r2SCAN+rVV10 run on lutetium oxyselenide (Lu₂O₂Se) [P-3m1, No. 164] finished: volume = 16.0 Å³/atom
r2SCAN+U+rVV10 run on Co₈AlTi₃TcSi₁₆O₅₁ [P1, No. 1] finished: volume = 14.9 Å³/atom
r2SCAN+rVV10 run on Na4CuSc2In3ZrS12 [P2/m] finished: volume = 20.4 Å³/atom
r2SCAN meta-GGA run on GdGa₂ [P6/mmm, No. 191] finished: volume = 21.3 Å³/atom [experiment: volume 21.30 Å³/atom (diffraction)]
r2SCAN meta-GGA run on Cu2PdPt2O5 [Cccm] finished: volume = 11.9 Å³/atom
r2SCAN meta-GGA run on NiPd₃AuHgAl₃ [Amm2, No. 38] finished: volume = 14.8 Å³/atom
r2SCAN+rVV10 run on KTi₄O₃N₂ [R-3m, No. 166] finished: volume = 10.6 Å³/atom
r2SCAN meta-GGA run on Pt₃Ge [Cmcm, No. 63] finished: volume = 16.3 Å³/atom
r2SCAN+rVV10 run on In₂Cr₃Cl₈ [P-3m1, No. 164] finished: volume = 26.0 Å³/atom
r2SCAN meta-GGA run on Rh₂GaAl [P4/mmm, No. 123] finished: volume = 13.3 Å³/atom
r2SCAN+rVV10 run on NaAgF2 [R-3m] finished: volume = 13.0 Å³/atom
HSE06 hybrid DFT run on Sr₃Sc₂Si₃O₁₂ [Ia-3d, No. 230] finished: volume = 12.3 Å³/atom
r2SCAN+D4 run on Bi2HgO4 [C2/m] finished: volume = 17.2 Å³/atom
r2SCAN meta-GGA run on LaBiMg₆O₉ [P2₁/m, No. 11] finished: volume = 11.8 Å³/atom
r2SCAN meta-GGA run on Mg₂Hf₅B₈ [P-3m1, No. 164] finished: volume = 12.4 Å³/atom
r2SCAN meta-GGA run on Zr3GaBiN2 [P21/m] finished: volume = 16.7 Å³/atom
r2SCAN meta-GGA run on Zr10C9 [C2/c] finished: volume = 13.8 Å³/atom
r2SCAN meta-GGA run on LiBa₂BiSe [P6₃/mmc, No. 194] finished: volume = 34.8 Å³/atom
r2SCAN+rVV10 run on Ni₃CoTe₈ [P-3m1, No. 164] finished: volume = 22.6 Å³/atom
r2SCAN meta-GGA run on NaCa₃GaSb₂Te₂ [P2₁/c, No. 14] finished: volume = 30.4 Å³/atom
HSEsol run on Cu₂BeGeTe₄ [I-4, No. 82] finished: volume = 24.9 Å³/atom
r2SCAN meta-GGA run on TlV₈Se₁₄S₂ [Pmm2, No. 25] finished: volume = 25.7 Å³/atom
r2SCAN meta-GGA run on SrHfO3 [Pnma] finished: volume = 13.7 Å³/atom
r2SCAN meta-GGA run on europium(II) metaborate (EuB₂O₄) [Pbcn, No. 60] finished: volume = 12.2 Å³/atom [experiment: volume 12.34 Å³/atom (diffraction)]
r2SCAN+rVV10 run on Pd2ZnPb2 [Cmce] finished: volume = 19.9 Å³/atom
r2SCAN+rVV10 run on HgCd2Te3 [Cmc21] finished: volume = 34.7 Å³/atom
r2SCAN+U run on Zn₁₁Fe₆Ti₆O₃₂ [R32, No. 155] finished: volume = 10.9 Å³/atom
r2SCAN+rVV10 run on Mg₇Zn₈AlOF₃₁ [Cm, No. 8] finished: volume = 11.0 Å³/atom
r2SCAN meta-GGA run on TiSi2P2SeS [Pnma] finished: volume = 20.8 Å³/atom
r2SCAN meta-GGA run on Sc₂TaNbSi₄O₁₆ [P-4m2, No. 115] finished: volume = 10.4 Å³/atom
r2SCAN meta-GGA run on YScSe₃ [R3c, No. 161] finished: volume = 26.4 Å³/atom
HSE06 hybrid DFT run on Ni5Sb4O15 [P-3] finished: volume = 10.6 Å³/atom